| Formula | Space group | Case | measured | Theory | Remark | Result |
|---|---|---|---|---|---|---|
| KTlBr2 | P-3m1 | in the KTlI2 lattice | - | GW (G0W0 from PBE) | - | calculated band gap 5.24 eV |
| hexagonal-diamond germanium | P6_3/mmc | - | Ge (P63/mmc): a = 3.986, c = 6.577 Å (nanostructure, synchrotron X-ray diffraction); Ge (diamond, Fd-3m): density = 5.3267 g/cm³ (300 K) | PBE | - | lattice constant a 4.057 angstrom; c lattice constant 6.683 angstrom; ρ_calc 5.063 g/cc; ⟨dNN⟩ 2.488 angstrom; shortest Ge nearest-neighbor distance 2.488 angstrom |
| rocksalt zirconium mononitride | - | - | shear modulus = 159 GPa (NaCl type), Young's modulus = 500 GPa (cubic), C11 = 471 GPa (295 K, neutron scattering), C12 = 88 GPa (rock salt) | PBE | - | electronic DOS in a window of about ±0.2 eV centered on the Fermi energy 0.330 states/eV per atom; Fermi velocity averaged over the Fermi surface 10.25 10⁵ m/s; polycrystalline shear modulus in the Voigt-Reuss-Hill approximation 146.5 GPa; polycrystalline Young's modulus (Hill) 367.7 GPa; elastic stiffness c11 526.5 GPa; elastic stiffness c12 111.7 GPa |
| VMn2Hf | Fm-3m | - | - | MACE-MPA-0 (machine-learned potential) | - | longitudinal sound velocity vl (polycrystalline) 5.126 km/s; polycrystalline transverse sound velocity 2.522 km/s; θD from the mean sound velocity 352.4 K |
| MoSO4 | Cmmm | - | - | PET-OMat-S (machine-learned potential) | doubtful: it relaxed to a cell whose proportions differ from the given one's by over 8% | bulk modulus B0 180 GPa |
| HfNb3CN3 | Amm2 | - | - | PBEsol | - | atomic volume 10.9 A^3/atom |
| In3P2As | Imm2 | - | - | GFN1-xTB (tight binding) | without LO-TO splitting | highest-frequency Γ mode without LO–TO splitting 340 1/cm |
| YSc3InN5 | Cm | - | - | PBE | - | calculated smallest valence-to-conduction band gap at the same k-point 1.321 eV |
| aluminum nitride | P-6m2 | - | - | LDA | - | energy difference ΔE with respect to the wurtzite phase 787.5 meV atom⁻¹ |
| Co2ZrTi2 | I4/mmm | - | - | MACE-MPA-0 (machine-learned potential) | doubtful: it relaxed to a cell whose proportions differ from the given one's by over 8%; without LO-TO splitting | highest-frequency Γ mode without LO–TO splitting 284 1/cm |
| YSc2InN4 | I4/mmm | - | - | PBEsol | - | lowest zone-centre optic mode frequency (negative when imaginary) 106.3 1/cm |
| PtMoSe4 | P2/m | - | - | r²SCAN+rVV10 | doubtful: it includes the strain energy of another functional's geometry | formation enthalpy -0.32 eV per atom |
| HfSiN2O | Cm | - | - | SCAN | - | calculated smallest valence-to-conduction band gap at the same k-point 3.453 eV |
| cubic BTO | - | biaxially strained by +2.4% in the (001) plane, cell otherwise fixed | BaTiO3 (P4mm): electron mass = 6.5 m_e (n-type) | r2SCAN | - | electron effective mass 0.68 m0 |
| SrCo2Cr2O8 | R-3 | - | - | PBE+U | - | total magnetic moment per atom 0.00 Bohr magnetons per atom |
| wurtzite indium(III) arsenide | - | - | InAs (F-43m): Poisson's ratio = 0.282 (isotropic average of measured elastic constants), Knoop hardness = 330 kgf/mm² (298 K), longitudinal speed of sound = 4.2 km/s, transverse speed of sound = 2.35 km/s; InAs (cubic, F-43m): Debye temperature = 248 K (300 K) | PBEsol | doubtful | elastic stiffness c44 20.29 GPa; polycrystalline Poisson's ratio ν (Hill average) 0.315; empirical Vickers hardness estimate 3.533 GPa; longitudinal sound velocity vl (polycrystalline) 3.940 km/s; polycrystalline transverse sound velocity 2.048 km/s; θD from the mean sound velocity 224.1 K |
| α-cristobalite silicon dioxide | P4_12_12 | - | - | r²SCAN+rVV10 | - | energy relative to the P213 phase -8.21 meV atom⁻¹ |
| CuInSSe | Pmm2 | -2.25% strain applied along the [100] axis | - | r2SCAN | - | lowest zone-centre optic mode frequency (negative when imaginary) 55.56 1/cm |
| LuGaO3 | P6_3/mmc | - | - | PBEsol | - | formation enthalpy -2.91 eV per atom |
| ordered Sn0.5Ge0.5O2 | P2_1/c | biaxially strained by +1% in the (001) plane, cell otherwise fixed | - | PBE | - | calculated band gap 0.55 eV |
| α-germanium monotelluride | R3m | - | GeTe (Fm-3m): volume = 26.81 Å³/atom (diffraction) | optB88-vdW | - | atomic volume 29.7 A^3/atom |
| InScO3 | Cm | - | - | LDA | - | electron effective mass 0.39 m0 |
| TaVO5 | P2/m | biaxially strained by +3% in the (001) plane, cell otherwise fixed | - | PET-MAD-S 1.6 (machine-learned potential) | doubtful: it relaxed to a cell whose proportions differ from the given one's by over 8% | E_strain 6.436 meV atom⁻¹; mean biaxial stress (tension positive) 2.160 GPa |
| SrCaRuTaO6 | F-43m | - | - | PET-OMat-S (machine-learned potential) | without LO-TO splitting | highest-frequency Γ mode without LO–TO splitting 844 1/cm |